chalcopyrite silver gallium sulfide in I-42d by optB88-vdW => volume 22.3 Å³/atom [observed: volume = 21.15 Å³/atom (diffraction)]
HfTe in I41md by LDA => volume 22.4 Å³/atom
CdHg3S2Te2 in R3m by r²SCAN+rVV10 => volume 29.9 Å³/atom
Mo2CoB2 in Immm, -0.5% biaxial strain in the (001) plane by r2SCAN => volume 10.1 Å³/atom
Cr3MnGa2 in P4mm by MACE-MPA-0 (machine-learned potential) => volume 12.9 Å³/atom
Ti4RuPtSi4 in C2/m by PBEsol => volume 14.6 Å³/atom
ZrNi4Au in F-43m by r²SCAN-L => volume 13.2 Å³/atom
Ru3Al5 in P2/m by HSE06 => volume 15.2 Å³/atom
GaAl2N3 in Imm2, at p = 6 GPa by r2SCAN => volume 10.4 Å³/atom
4H-tin disulfide by HSE06+D3 => volume 23.4 Å³/atom
BaIrF6 (barium hexafluoroiridate(IV)) in R-3m by SevenNet-0 (machine-learned potential) => volume 15.6 Å³/atom [observed: BaIrF6 (R-3): volume = 14.38 Å³/atom (293 K, diffraction)]
Mg2GeSiN4 in I-4 by r2SCAN => volume 11.1 Å³/atom